Computed values

CaC2-type barium peroxide by PBEsol+D3(BJ) -> reciprocal of the direction-averaged inverse hole effective mass 3.070 m0
beta-quartz germanium oxide by LDA -> calculated lowest direct bandgap 2.983 eV [measured: GeO2 (rutile, P42/mnm): band gap = 4.6 eV]
CaCu5-type YCu5, biaxially strained by -0.5% in the (0001) plane by PET-OMat-S (machine-learned potential) -> atomic volume 14.8 Å^3/atom [measured: unstrained YCu5 (P6/mmm): volume = 14.81 Å³/atom (diffraction)]
Cd3HgS3Se (P3m1, No. 156) by PBE -> lattice parameter along the a axis 4.257 Å, c lattice constant 13.89 Å, mass density 5.433 g/cm³, average distance from each atom to its closest neighbor 2.593 Å
ScInAlN3 (Imm2, No. 44), uniaxial strain ∥ [001]: -1% by PBEsol -> lattice parameter along the a axis 3.103 Å, b lattice parameter 4.489 Å, c lattice constant 9.209 Å, mass density 5.924 g/cm³, average distance from each atom to its closest neighbor 2.119 Å, shortest bond length from Sc to its first coordination sphere 2.135 Å
ZrPtS4 (P2/m, No. 10) by r2SCAN+rVV10 -> calculated electronic band gap 0.74 eV
Mg5HgS6 (P3m1, No. 156) by PET-OMat-S (machine-learned potential) -> Hill-averaged shear modulus GH 18.32 GPa, E_VRH 49.35 GPa, elastic tensor component C11 79.77 GPa, elastic tensor component C12 45.62 GPa, elastic tensor component C13 37.76 GPa, elastic tensor component C33 81.04 GPa
Pb2HfTiO6 (Pmm2), -1% uniaxial strain along [010] by SevenNet-l3i5 (machine-learned potential) -> ΔE vs. the undeformed cell 0.723 meV/atom, uniaxial stress (tension positive) -1.623 GPa